According to PET-MAD-S 1.6 (machine-learned potential), fluorite-type PtGa2 (Fm-3m) has a Hill shear modulus of 9.05 GPa, a modulus of elasticity (Hill average) of 26.41 GPa, a c11 of 123.7 GPa, a c12 of 101.6 GPa, a c44 of 7.91 GPa and a ν_VRH of 0.460. At the PET-OMAD-S (machine-learned potential) level, Zn₂BaSi₂ (I4/mmm) shows a compression modulus of 66 GPa. According to PW91, rock salt HfC (applied [001]–[110] shear of +3%) has a calculated energy gap of 0.0 eV. At the GGA-PBEsol level, ordered Sn₀.₂₅Si₀.₇₅ (Fmm2) (+1% equibiaxial strain in (001)) shows a V/N of 25 A^3/atom. According to HSE06@PBE, Cs2GeF6 (Fm-3m) has a calculated min. direct gap of 8.690 eV. At the r²SCAN level, rutile-type OsO₂ (at p = 10 GPa) shows an electron-phonon resistivity at 300 K of 17 μΩ-cm. Measurements on OsO2 (P42/mnm) at ambient pressure find a resistivity of 16 μΩ cm (single crystal, 295 K). At the PET-OMAD-S (machine-learned potential) level, AlIn₂ScN₄ (Cmmm) (remark: without LO-TO splitting) shows a highest-frequency Γ mode without LO–TO splitting of 636 cm⁻¹. According to HSE, NaNSe₃ (R3̄c) has a calculated energy gap of 0.0 eV. At the GGA-PBEsol level, PdW₂B₂ (Immm) shows a compression modulus of 317 GPa. According to GGA-PBEsol, gamma-AlTi (at p = 6 GPa) has a compression modulus of 143 GPa. When AlTi (γ, P4/mmm) at ambient pressure is measured, the bulk modulus is 110 GPa (298 K). According to r²SCAN, AlB2-type ZrB₂ (at p = 2.5 GPa) has a ρλ product along [001] of 23.96 10⁻¹⁶ Ω m². At the MS2 level, SnHfC₂ (P4̄m2) shows a calculated min. direct gap of 1.325 eV. According to CHGNet 0.3.0 (machine-learned potential), tetragonal TiH₂ (remark: doubtful: it relaxed to a cell whose proportions differ from the given one's by over 8%) has a V/N of 7 A^3/atom. When it is measured, the volume is 7.25 Å³/atom (diffraction). According to r²SCAN, L12 Al₃Lu has a free-carrier plasma energy averaged over all directions of 6.214 eV, a mean ρ0 × λ over crystal directions of 13.39 10⁻¹⁶ Ω m², a ν_VRH of 0.169, a longitudinal wave velocity of the polycrystalline aggregate of 5.647 km s⁻¹, a polycrystalline shear wave velocity of 3.563 km s⁻¹ and a Debye temperature from elastic constants of 445.6 K. At the GGA-PBEsol level, YScN₂ (P4/nmm) shows a c44 of 138.2 GPa, a ν_VRH of 0.197, a longitudinal wave velocity of the polycrystalline aggregate of 8.384 km s⁻¹, a polycrystalline shear wave velocity of 5.150 km s⁻¹ and a Debye temperature from elastic constants of 722.8 K. At the LDA+SOC level, AuCs (Pm3̄m) (at p = 4.5 GPa) (remark: doubtful: the gap is so narrow that the bands may be crossed or inverted) shows a calculated min. direct gap of 0.033 eV. According to PET-OMat-S (machine-learned potential), ZnKAs (P6₃/mmc) ([0001] axis strained uniaxially by +0.5%) has an average lattice thermal conductivity at 300 K of 3.291 W/m-K, a lattice thermal conductivity perpendicular to the c axis at 300 K of 4.302 W/m-K, a κL along the c axis at 300 K of 1.270 W/m-K and an average κL at 300 K (isotopically pure) of 3.346 W/m-K. According to HSE06@PBE, CdAs₂ (I4₁22) (at p = 0.5 GPa) has a calculated energy gap of 0.9 eV. Measurements on CdAs2 (I4122) at ambient pressure find a band gap of 1.0 eV (approximate value, crystalline). According to WC, anti-La2O3-type Mg₃Sb₂ has a calculated energy gap of 0.2 eV. In the lab, Mg3Sb2 (P-3m1) shows a band gap of 0.82 eV (0 K). According to GGA-PBE, rock-salt NaCl (Fm-3m) has a directional harmonic mean hole mass ⟨1/mh*⟩⁻¹ of 1.366 m_0, a Hill shear modulus of 14.19 GPa, a modulus of elasticity (Hill average) of 35.47 GPa, a c11 of 47.24 GPa, a c12 of 11.82 GPa and a c44 of 12.23 GPa. In the lab, NaCl (Fm-3m) shows a shear modulus of 14.69 GPa (rock salt, 295 K, Hill average of measured single-crystal constants, ultrasonic pulse), a Young's modulus of 40 GPa (rock salt), a C11 of 49.1 GPa (halite, single crystal, 298 K), a C12 of 12.4 GPa (cubic, single crystal) and a C44 of 12.78 GPa (single crystal, 270 K). According to GGA-PBE, Al₃Mo₂ (I4/mmm) (keeping the Ru₂Al₃ lattice) has a density of states within about 0.2 eV of the Fermi energy of 0.763 states/eV per atom. At the PET-OMAD-S (machine-learned potential) level, SnAuCd₂ (F4̄3m) shows a softest optical mode frequency at q = 0 (negative if unstable) of 52.95 cm⁻¹. At the PW91 level, beta-AlCo shows a V/N of 12 A^3/atom. According to r²SCAN, InScLaN₃ (I4mm) has a calculated min. direct gap of 0.531 eV.